Calculated properties

scandium oxide [R-3c, No. 167]; AM05 (remark: doubtful: it includes the strain energy of another functional's geometry); energy relative to the C2/m phase -37.44 meV per atom
HfSe2I2 [P-1, No. 2]; r²SCAN+D3(BJ); ΔEf -1.1 eV atom⁻¹
Sn2Ta2S7Se [P3m1, No. 156]; LDA; ΔEf -0.8 eV atom⁻¹
Cr2W3Ta3 [Immm, No. 71], on the lattice of Ta3W3Mo2; PBEsol; density of states within about 0.2 eV of the Fermi energy 0.595 states/eV per atom
delafossite copper gallium oxide [R-3m, No. 166], +1.5% uniaxial strain along [11-20]; HSE06; CBM effective mass 0.46 m_0
AgV5C2 [Immm, No. 71]; HSE06; atomic volume 12 Å^3/atom
PtPdMo [Cmmm, No. 65]; HSE06; calculated VBM–CBM gap 0.0 eV
InScY2N4 [Cmmm, No. 65]; PBEsol; B0 177 GPa
Co3Pt [Pm-3m, No. 221], on the lattice of PtCu3; WC; density of states within about 0.2 eV of the Fermi energy 1.232 states/eV per atom; mean carrier speed at the Fermi energy 3.194 10⁵ m/s; spin polarization P close to the Fermi level -70.07 %; largest single-site spin moment (m_max) 1.822 μB
SnZn2GeAsSb3 [P1, No. 1]; PBEsol; density of states within about 0.2 eV of the Fermi energy 0.031 states/eV per atom
ordered Sn0.25Si0.75O2 [C2, No. 5]; MACE-MPA-0+D3(BJ) (machine-learned potential); B0 13 GPa
ZnMg5 [Amm2, No. 38]; HSEsol; atomic volume 21 Å^3/atom
β-tin monosulfide, +2% biaxial strain in the (010) plane; optB88-vdW; atomic volume 26 Å^3/atom [measured: unstrained SnS (Pnma): volume = 24.54 Å³/atom (diffraction)]
Pd4TiHf2P4 [Pm, No. 6]; GAM; atomic volume 16 Å^3/atom
CaRbSbCl6 [P312, No. 149]; HSE06; calculated lowest direct bandgap 4.467 eV
pyrite-type silica; PBEsol; ΔEf -2.5 eV atom⁻¹ [measured: SiO2 (low quartz, P3121): formation enthalpy = -910.86 kJ/mol (298.15 K, fluorine combustion calorimetry)]
LiH4PCO3 [P21/c, No. 14], +2.4% uniaxial strain along [010], other dimensions held; r²SCANh; calculated VBM–CBM gap 7.3 eV
Al8Mo [I4/mmm, No. 139]; PBEsol+DMFT; calculated VBM–CBM gap 0.0 eV
Cd2Hg2Se3Te [P3m1]; PBEsol; atomic volume 30 Å^3/atom
C10H10Cl2HgN6O2 [P-1]; r²SCAN+D3(BJ); lowest optical-branch frequency at the BZ center (negative for an imaginary mode) 19.65 1/cm
SrCF [C2/m, No. 12], -3% biaxial strain in the (001) plane; WC; energy relative to the unstrained structure 10.88 meV per atom; mean biaxial stress (tension positive) -3.499 GPa
BaTa2Se2S4 [Cm], at 2 GPa; PBEsol (remark: doubtful); CBM effective mass 1.16 m_0
Rb2LiAuH6 [I4/mmm]; r²SCAN; ΔEf -0.2 eV atom⁻¹
Ge3SeTe2 [Pmmn, No. 59]; r²SCAN; a-axis lattice constant 4.157 Å; unit cell dimension b 12.44 Å; lattice parameter c 5.993 Å; crystallographic density Dx 5.917 g cm⁻³; average nearest-neighbor distance 2.760 Å; minimum first-shell distance around Te 2.875 Å